r²SCAN predicts that Y$_3$As$_2$Bi (P$\bar{3}$m1, no. 164) has an atomic volume of 27 Å3/atom.
r²SCAN+D4 gives In$_4$NAs$_3$ (R3m, no. 160) (-2.4% biaxial strain in the (0001) plane) an atomic volume of 24 Å3/atom.
HSE06 gives AlGa$_3$N$_4$ (Pm, no. 6) an atomic volume of 11 Å3/atom.
rev-vdW-DF2 gives Cs2RbKH4 (P4/mmm) an atomic volume of 28 Å3/atom.
r²SCAN gives Si3Ge (C2/m) an atomic volume of 21 Å3/atom.
N12 gives Ti3TaNb2W3Al3 (Imm2) (+2% biaxial strain in the (001) plane) an atomic volume of 16 Å3/atom.
GGA-PBEsol gives Pd$_3$NiPt$_4$Si$_4$ (I$\bar{4}$2m, no. 121) an atomic volume of 14 Å3/atom.
r²SCAN gives Ni$_2$TaZr$_3$ (Fmm2, no. 42) an atomic volume of 17 Å3/atom.
r²SCAN+D3(BJ)-ATM+SOC gives Hg$_2$Cd$_3$MgTe$_6$ (P3m1, no. 156) an atomic volume of 34 Å3/atom.
LDA gives Bi$_2$PbS$_4$ (R$\bar{3}$m, no. 166) an atomic volume of 25 Å3/atom. As measured, Bi2PbS4 (Pnma) has a volume of 24.86 Å³/atom (diffraction).
HSE06 gives Cd$_3$LiRbO$_4$ (Cm, no. 8) (+0.5% uniaxial strain along [010]) an atomic volume of 16 Å3/atom.
PET-OMat-S (machine-learned potential) predicts that CSi$_3$ (P2/m, no. 10) has an atomic volume of 14 Å3/atom.